Cu4TiTe4 in I-42m, temperature: 300 / Boltzmann equation in PET-MAD, on a structure that the potential relaxed and DFT didn't / ratio of coherences' conductivity κ_C to total lattice thermal conductivity at 300 K (Boltzmann equation, machine-learned force field): 2 % / Γ_4ph/Γ_total of heat-carrying modes (300 K, BTE, ML potential): 12 % / thermal-conductivity-weighted median phonon mean free path at 300 K from the BTE with a machine-learning interatomic potential: 129.6 nm / lattice thermal conductivity along the a axis at 300 K from the Boltzmann transport equation with a machine learning interatomic potential: 4.72 W/m-K / MLIP-BTE κ_l ∥ b at 300 K: 4.72 W/m-K / lattice thermal conductivity along [001] at 300 K obtained by solving the BTE with MLIP force constants: 4.33 W/m-K
YSiTe3 in R-3, No. 148, temperature: 300 / Boltzmann equation in PET-MAD, on a structure that the potential relaxed and DFT didn't / ratio of coherences' conductivity κ_C to total lattice thermal conductivity at 300 K (Boltzmann equation, machine-learned force field): 2 % / Γ_4ph/Γ_total of heat-carrying modes (300 K, BTE, ML potential): 8 % / thermal-conductivity-weighted median phonon mean free path at 300 K from the BTE with a machine-learning interatomic potential: 65.2 nm
Cs2SiO2Te in Cmc21, No. 36, temperature: 300 / Boltzmann equation in PET-MAD, on a structure that the potential relaxed and DFT didn't / ratio of coherences' conductivity κ_C to total lattice thermal conductivity at 300 K (Boltzmann equation, machine-learned force field): 21 % / Γ_4ph/Γ_total of heat-carrying modes (300 K, BTE, ML potential): 24 % / thermal-conductivity-weighted median phonon mean free path at 300 K from the BTE with a machine-learning interatomic potential: 3.1 nm
Ba2SmBiO6 in P21/c, No. 14, temperature: 300 / Boltzmann equation in PET-OMat, on a structure that the potential relaxed and DFT didn't / ratio of coherences' conductivity κ_C to total lattice thermal conductivity at 300 K (Boltzmann equation, machine-learned force field): 23 % / Γ_4ph/Γ_total of heat-carrying modes (300 K, BTE, ML potential): 13 % / thermal-conductivity-weighted median phonon mean free path at 300 K from the BTE with a machine-learning interatomic potential: 4.5 nm / lattice thermal conductivity along the a axis at 300 K from the Boltzmann transport equation with a machine learning interatomic potential: 1.77 W/m-K / MLIP-BTE κ_l ∥ b at 300 K: 1.84 W/m-K / lattice thermal conductivity along [001] at 300 K obtained by solving the BTE with MLIP force constants: 1.36 W/m-K
CsYZnTe3 in R3m, No. 160, temperature: 300 / Boltzmann equation in PET-MAD, on a structure that the potential relaxed and DFT didn't / ratio of coherences' conductivity κ_C to total lattice thermal conductivity at 300 K (Boltzmann equation, machine-learned force field): 4 % / Γ_4ph/Γ_total of heat-carrying modes (300 K, BTE, ML potential): 10 % / thermal-conductivity-weighted median phonon mean free path at 300 K from the BTE with a machine-learning interatomic potential: 20.0 nm
PbHfO4 in Pca21, No. 29, temperature: 300 / Boltzmann equation in PET-MAD, on a structure that the potential relaxed and DFT didn't / ratio of coherences' conductivity κ_C to total lattice thermal conductivity at 300 K (Boltzmann equation, machine-learned force field): 5 % / Γ_4ph/Γ_total of heat-carrying modes (300 K, BTE, ML potential): 3 % / thermal-conductivity-weighted median phonon mean free path at 300 K from the BTE with a machine-learning interatomic potential: 55.0 nm
CeOs4As12 in Im-3, No. 204, temperature: 300 / Boltzmann equation in PET-OMat, on a structure that the potential relaxed and DFT didn't / ratio of coherences' conductivity κ_C to total lattice thermal conductivity at 300 K (Boltzmann equation, machine-learned force field): 3 % / Γ_4ph/Γ_total of heat-carrying modes (300 K, BTE, ML potential): 11 % / thermal-conductivity-weighted median phonon mean free path at 300 K from the BTE with a machine-learning interatomic potential: 33.7 nm
Rb4ThO4 in C2/m, No. 12, temperature: 300 / Boltzmann equation in PET-OMat, on a structure that the potential relaxed and DFT didn't / ratio of coherences' conductivity κ_C to total lattice thermal conductivity at 300 K (Boltzmann equation, machine-learned force field): 13 % / Γ_4ph/Γ_total of heat-carrying modes (300 K, BTE, ML potential): 29 % / thermal-conductivity-weighted median phonon mean free path at 300 K from the BTE with a machine-learning interatomic potential: 8.6 nm
scandium tantalate in I41md, No. 109, temperature: 300 / Boltzmann equation in PET-MAD, on a structure that the potential relaxed and DFT didn't / ratio of coherences' conductivity κ_C to total lattice thermal conductivity at 300 K (Boltzmann equation, machine-learned force field): 7 % / Γ_4ph/Γ_total of heat-carrying modes (300 K, BTE, ML potential): 9 % / thermal-conductivity-weighted median phonon mean free path at 300 K from the BTE with a machine-learning interatomic potential: 27.9 nm / lattice thermal conductivity along the a axis at 300 K from the Boltzmann transport equation with a machine learning interatomic potential: 6.95 W/m-K / MLIP-BTE κ_l ∥ b at 300 K: 6.95 W/m-K / lattice thermal conductivity along [001] at 300 K obtained by solving the BTE with MLIP force constants: 10.73 W/m-K
iron ditelluride in Pa-3, No. 205, temperature: 300 / Boltzmann equation in PET-MAD, on a structure that the potential relaxed and DFT didn't / ratio of coherences' conductivity κ_C to total lattice thermal conductivity at 300 K (Boltzmann equation, machine-learned force field): 2 % / Γ_4ph/Γ_total of heat-carrying modes (300 K, BTE, ML potential): 2 % / thermal-conductivity-weighted median phonon mean free path at 300 K from the BTE with a machine-learning interatomic potential: 77.0 nm / lattice thermal conductivity along the a axis at 300 K from the Boltzmann transport equation with a machine learning interatomic potential: 11.80 W/m-K / MLIP-BTE κ_l ∥ b at 300 K: 11.80 W/m-K / lattice thermal conductivity along [001] at 300 K obtained by solving the BTE with MLIP force constants: 11.80 W/m-K [experiment: FeTe2 (Pnnm): thermal conductivity = 3.36 W/(m K) (polycrystal, 300 K, measured total)]
ZnAu2O4 in I41/a, No. 88, temperature: 300 / Boltzmann equation in PET-MAD, on a structure that the potential relaxed and DFT didn't / ratio of coherences' conductivity κ_C to total lattice thermal conductivity at 300 K (Boltzmann equation, machine-learned force field): 6 % / Γ_4ph/Γ_total of heat-carrying modes (300 K, BTE, ML potential): 11 % / thermal-conductivity-weighted median phonon mean free path at 300 K from the BTE with a machine-learning interatomic potential: 15.2 nm
NaAgO in I4/mmm, No. 139, temperature: 300 / Boltzmann equation in PET-MAD, on a structure that the potential relaxed and DFT didn't / ratio of coherences' conductivity κ_C to total lattice thermal conductivity at 300 K (Boltzmann equation, machine-learned force field): 4 % / Γ_4ph/Γ_total of heat-carrying modes (300 K, BTE, ML potential): 11 % / thermal-conductivity-weighted median phonon mean free path at 300 K from the BTE with a machine-learning interatomic potential: 37.6 nm
Na2GeTeO6 in R3, No. 146, temperature: 300 / Boltzmann equation in PET-MAD, on a structure that the potential relaxed and DFT didn't / ratio of coherences' conductivity κ_C to total lattice thermal conductivity at 300 K (Boltzmann equation, machine-learned force field): 3 % / Γ_4ph/Γ_total of heat-carrying modes (300 K, BTE, ML potential): 5 % / thermal-conductivity-weighted median phonon mean free path at 300 K from the BTE with a machine-learning interatomic potential: 28.8 nm
ZnBe2N2 in R-3m, temperature: 300 / Boltzmann equation in PET-MAD, on a structure that the potential relaxed and DFT didn't / ratio of coherences' conductivity κ_C to total lattice thermal conductivity at 300 K (Boltzmann equation, machine-learned force field): 0.0 % / Γ_4ph/Γ_total of heat-carrying modes (300 K, BTE, ML potential): 5 % / thermal-conductivity-weighted median phonon mean free path at 300 K from the BTE with a machine-learning interatomic potential: 43.7 nm
BaB2S4 in Cccm, No. 66, temperature: 300 / Boltzmann equation in PET-MAD, on a structure that the potential relaxed and DFT didn't / ratio of coherences' conductivity κ_C to total lattice thermal conductivity at 300 K (Boltzmann equation, machine-learned force field): 2 % / Γ_4ph/Γ_total of heat-carrying modes (300 K, BTE, ML potential): 4 % / thermal-conductivity-weighted median phonon mean free path at 300 K from the BTE with a machine-learning interatomic potential: 25.6 nm
samarium arsenate in P6222, No. 180, temperature: 300 / Boltzmann equation in PET-OMat, on a structure that the potential relaxed and DFT didn't / ratio of coherences' conductivity κ_C to total lattice thermal conductivity at 300 K (Boltzmann equation, machine-learned force field): 24 % / Γ_4ph/Γ_total of heat-carrying modes (300 K, BTE, ML potential): 10 % / thermal-conductivity-weighted median phonon mean free path at 300 K from the BTE with a machine-learning interatomic potential: 8.7 nm